First-principles data

DFT (PBEsol) gives MgLi₂Sb (#194) a volume of 21.7 Å³/atom.

vdW-DF-cx gives Al3N2P (P3m1) a volume of 13.5 Å³/atom.

DFT (PBE) gives MgVOs2C4 (P4mm) a volume of 11.9 Å³/atom.

PET-OMAD-S (machine-learned potential) predicts that Sn₃Pt₂ (#194) has a volume of 21.3 Å³/atom. In experiments on it, the volume is 21.08 Å³/atom (diffraction).

DFT (PBEsol) gives CuRh (#65) a volume of 12.9 Å³/atom.

DFT (PBEsol) predicts that TiHfC₂ (#166) has a volume of 11.1 Å³/atom.

MACE-MPA-0 (machine-learned potential) predicts that Zn4Ga2O7 (P63/mmc) has a volume of 11.7 Å³/atom.

rVV10 gives GaB₃N₂P₂ (#25) a volume of 14.0 Å³/atom.

DFT (PBEsol) predicts that ZnMgSe₂ (#166) (+1% strain applied along the [0001] axis) has a volume of 19.8 Å³/atom.

DFT (PBEsol) predicts that Si₃C₂Ge (#8) (-1.6% (001) biaxial strain) has a volume of 12.7 Å³/atom.

DFT (PBE) gives Sn₄SSe₇ (#5) a volume of 34.2 Å³/atom.

DFT (PBE) predicts that Heusler LiAg2In (Fm-3m) (-1% uniaxial strain along [111]) has a volume of 18.3 Å³/atom. In the lab, unstrained LiAg2In (Fm-3m) shows a volume of 17.72 Å³/atom (diffraction).

Tersoff (force field) gives Ge₃Si (#166) a volume of 21.9 Å³/atom.

r2SCAN meta-GGA gives NaCl-type thallous bromide a volume of 37.3 Å³/atom. When TlBr (Pm-3m) is measured, the volume is 31.52 Å³/atom (diffraction).

SevenNet-l3i5 (machine-learned potential) gives HfZrPb₂O₆ (#123) a volume of 14.6 Å³/atom.

PET-OMAD-S (machine-learned potential) gives HgAg (#198) a volume of 19.3 Å³/atom.

DFT (PBEsol) gives Sc3GaO6 (R3) (at 10 GPa) a volume of 11.1 Å³/atom.

MACE-MPA-0 (machine-learned potential) gives InBa2NbO6 (P4/mmm) (at 1.5 GPa) a volume of 14.9 Å³/atom.

r2SCAN meta-GGA gives half-Heusler BiPtLu (#216) a volume of 24.2 Å³/atom.

MACE-MPA-0 (machine-learned potential) predicts that InPb₂ (#139) has a volume of 30.3 Å³/atom.

LAK predicts that SnK₂GeCl₆ (#6) (+1.5% (100) biaxial strain) has a volume of 30.4 Å³/atom.

DFT (PBE) gives GaAl₅P₆ (#157) a volume of 20.9 Å³/atom.

DFT (PBEsol) gives Ir2CoAl3 (C2/m) (+1.2% uniaxial strain along [010]) a volume of 12.8 Å³/atom.

r2SCAN+rVV10 predicts that Sr2TiSnO6 (I4/m) has a volume of 12.5 Å³/atom.